Computed values

formula & symmetry & case & measured & functional & result \\
\hline
MgCd$_2$PAs & P3m1, trigonal & +1.2% axial strain in the [11$\bar{2}$0] direction & - & DFT-PBEsol & cell volume per atom 21.0 Å^3/atom \\
W$_4$GeSi$_7$ & Amm2, orthorhombic & - & - & DFT-r2SCAN & E$_f$ -0.24 eV per atom \\
GeSi$_5$C$_6$ & P3m1, trigonal & - & - & DFT-PBEsol & lattice parameter along the a axis 3.102 Å; lattice parameter c 15.24 Å; ρ 3.728 g/cm3; mean NN distance 1.892 Å; minimum first-shell coordination distance d$_{min}$ of C 1.883 Å; first-shell C bond distance (max.) 1.983 Å \\
NaSr$_3$BiO$_6$ & R$\bar{3}$c, rhombohedral & +1.2% axial strain in the [1$\bar{1}$00] direction & - & PBE0@PBE & theoretical minimum direct band gap 4.170 eV \\
La$_3$NbO$_7$ & Cmcm, orthorhombic & (001) biaxial strain, ε = +2% & - & PET-OMat-S+D3(BJ) (machine-learned potential) & strain energy 8.987 meV/atom; average in-plane normal stress (+ tensile, − compressive) 4.617 GPa \\
orthorhombic OsB$_2$ & Pmmn, orthorhombic & - & band gap = 0 eV (a metal, no gap) & DFT-PBE & theoretical bandgap 0.00 eV \\
NbCrCN & P3m1, trigonal & - & - & DFT-PBEsol & cell volume per atom 9.5 Å^3/atom \\
PbSi$_4$C$_5$ & R3m, rhombohedral & +0.5% axial strain in the [0001] direction & - & DFT-PBE & strain energy 0.372 meV/atom; tension-positive uniaxial stress 2.076 GPa \\